Calculated properties

According to DFT-LDA, the (100) surface of BaPdAlSi2 (I-4m2) (8.6 Å film) (remark: doubtful: it includes the strain energy of another functional's geometry) has an E_surf of 1.2 J/m².
According to GGA-PBEsol, the (110) surface of CrAl intermetallic (Imma) (11.0-Å-thick slab) (remark: doubtful) has a net magnetic moment μ of 0.2 μB per atom.
At the r2SCAN0 level, PtBr2I2 (C2/m) shows a calculated largest energy gap near the Fermi level of 1.658 eV and a calculated energy separation between the highest filled and lowest empty states of 1.658 eV.
According to GGA-PBEsol, an indium atom occupying a gallium lattice site (InGa) (site 2 of 3) in Ga2AlSb3 (gallium aluminum antimonide) (Pmm2) (site fraction 1/8) has a substitution energy of 0.2 eV.
According to GGA-PBEsol, a neutral titanium self-interstitial (Ti_i) in Ti3N (titanium nitride) (R-3c) (32-atom simulation cell) has a DOS within ~0.4 eV of E_F of 0.809 states/eV per atom.
At the GGA-PBEsol level, a neutral zirconium vacancy defect (VZr) in ordered Hf0.75Zr0.25P (P3m1) (supercell size: 32 atoms, reference: pure elements) shows a ΔE_f of 4.2 eV.
According to GGA-PBEsol, Ag3Cu intermetallic (P4/nmm) has a bulk modulus B_0 of 128 GPa.
At the r2SCAN meta-GGA level, InAl2B (indium aluminum boride) (C2/m) shows a DOS within ~0.4 eV of E_F of 0.281 states/eV per atom.
According to r2SCAN meta-GGA, a neutral germanium antisite on the palladium site (GePd) (site 3 of 3) in RuPd5GeSi2 (Amm2) (supercell size: 36 atoms, reference: pure elements) has a ΔE_f of 0.6 eV.
According to PBEsol+D3(BJ), a sheet of BiSeI (P21/m) (2 layers) has an electron affinity χ of 4.7 eV. As measured, BiSeI (Pnma) has an electron affinity of 4.1 eV (film, UPS ionisation energy minus the measured optical gap).
At the GGA-PBEsol level, Sb substituting for Al in Fe3Al (Fm-3m) (1 in 8) shows a substitution energy of 0.9 eV.
At the r2SCAN+rVV10 level, a sulfur atom occupying a chlorine lattice site (SCl) in Rb2KRhCl6 (rubidium potassium rhodium chloride) (P-3m1) (site fraction 1/18) shows a calculated energy separation between the highest filled and lowest empty states of 0.582 eV.
According to GAM, the (010) surface of Fe2C (iron carbide) (Pbcm) (4.9-Å-thick slab) has an E_vac − E_F of 4.6 eV.
According to r2SCAN meta-GGA, GaPTe2Se2 (P1) has a CBM effective mass of 0.64 mₑ.
At the r2SCAN meta-GGA level, Sn substituting for In in InGa2As3 (P1) (1 in 6) (remark: doubtful) shows a substitution energy of 1.0 eV.
According to GGA-PBEsol, AlGa4N3As2 (P1) has a bulk modulus B_0 of 121 GPa.
According to GGA-PBEsol, a silicon atom occupying a carbon lattice site (SiC) (site 1 of 6) in Ta2Mo3CrC6 (tantalum molybdenum chromium carbide) (P3m1) (site fraction 1/24) has a substitution energy of 2.8 eV.
At the rev-vdW-DF2 level, a neutral C interstitial in NbW3Mo2C3 (P3m1) (36-atom cell, from the pure elements) (remark: doubtful: it includes the strain energy of another functional's geometry) shows a ΔE_f of 0.6 eV.
At the GGA-PBEsol level, a neutral tin vacancy defect (VSn) (site 4 of 4) in Au3Cu5Sn8 intermetallic (P-3m1) (48-atom simulation cell) shows a DOS within ~0.4 eV of E_F of 0.349 states/eV per atom.
According to r2SCAN meta-GGA, the (001) surface of NbCuTe2 (niobium copper telluride) (P2_1/m) (6.9-Å-thick slab) has an average nearest-neighbor distance of 2.551 Å, a slab thickness d between the centres of the outermost atoms of 5.050 Å and a minimum distance between any two atoms of 2.490 Å.
At the DFT-LDA level, a neutral zinc vacancy defect (VZn) (site 3 of 3) in ordered Mg0.5Zn0.5Se (Cm) (24-atom simulation cell) (remark: doubtful: the moment doesn't fit the electron count, so bands are partly filled on this k-mesh) shows a net magnetic moment of the simulation cell (spin only) of 1.615 μB and a maximum local spin moment of 0.415 μB.
According to r2SCAN meta-GGA, Ag6ZrSnSe8 (silver zirconium tin selenide) (Amm2) has a ρ_calc of 5.658 g/cm3, an average nearest-neighbor distance of 2.579 Å, a lattice parameter along the a axis of 8.500 Å, a unit-cell parameter b of 8.541 Å, a unit-cell edge length c of 12.04 Å and a Sn–neighbour distance averaged over the 4 closest atoms of 2.564 Å.
According to B3LYP, a neutral zinc antisite on the copper site (ZnCu) in Zn-kapellasite (H6Cu3ZnO6Cl2) (36-atom simulation cell) (remark: doubtful) has a calculated largest energy gap near the Fermi level of 3.475 eV.
According to GGA-PBEsol, a neutral boron vacancy defect (VB) in Zr2BTe (P6_3/mmc) (supercell size: 32 atoms, reference: pure elements) has a ΔE_f of 1.8 eV.